- ordered Zn0.75Cd0.25Te (Pm-3m): r2SCAN density of states within about 0.4 eV of the Fermi energy 0.353 states/eV per atom
- Ti2CTe2 (I4/mmm), sheet, 3 layers: LDA cleavage energy Ecl 0.28 J m⁻²
- half-Heusler MgCuBi (F-43m), neutral vacant Mg site (Va(Mg)), relative to the pure elements, supercell of 24 atoms: PBE (remark: doubtful: it includes the strain energy of another functional's geometry) E_form 0.48 eV
- SnGeSb4S3Te5 (Pm): LDA volume 27.5 A^3/atom
- Ti2Co3GeSi3 (Amm2): PBE cell length a 3.722 Å, unit cell dimension b 10.66 Å, c lattice constant 5.989 Å, density 6.003 g/cm³, ⟨dNN⟩ 2.392 Å, average distance from Ti to its 12 nearest neighbors 2.743 Å
- FeMoSi2(100) (P2_1), film 13.9 angstroms in thickness: PET-OMat-S (machine-learned potential) surface energy σ 2.59 J m⁻²
- η-AuSn4(001) (Ccce), film 10.0 angstroms in thickness: rev-vdW-DF2 density of states within about 0.2 eV of the Fermi energy 0.454 states/eV per atom
- BaSnF4 (P4/nmm), sheet, 1 layer: PBE0@PBE ionization energy 6.76 eV
- Si3Ge2C3(110) (Fmm2), film 11.9 angstroms in thickness: PBEsol ⟨dNN⟩ 1.960 Å, z_max − z_min of the slab's atomic positions 11.74 Å, smallest interatomic separation 1.809 Å
- L10 AgPd: PBE volume 16.4 A^3/atom
- low cristobalite (SiO2), (001) face, film 10.7 angstroms in thickness: RPBE calculated lowest direct band-gap energy E_dir 3.717 eV [observed: bulk SiO2 (P42/mnm): optical gap 8.75 eV (single crystal, 290 K, optical absorption threshold)]
- gamma-TiAl(110) (P4/mmm), film 11.9 angstroms in thickness: PBEsol surface energy σ 1.81 J m⁻²
- TaW, (010) film, about 9 Å thick ({110} on the underlying cubic axes), with Ti for the outermost Ta: PBE density of states within about 0.2 eV of the Fermi energy 1.280 states/eV per atom
- ordered In0.75Ga0.25Te(100) (I-42m), film 8.3 angstroms in thickness: LDA conduction band minimum below the vacuum level 4.71 eV
- CsMo3Se3 (P6_3/m): PBEsol cell length a 9.535 Å, c lattice constant 4.471 Å [observed: a = 9.54 Å]
- Zn5S3SeTe (Imm2), (100) surface, 5.9 Å film: HSE06 calculated VBM–CBM gap 2.23 eV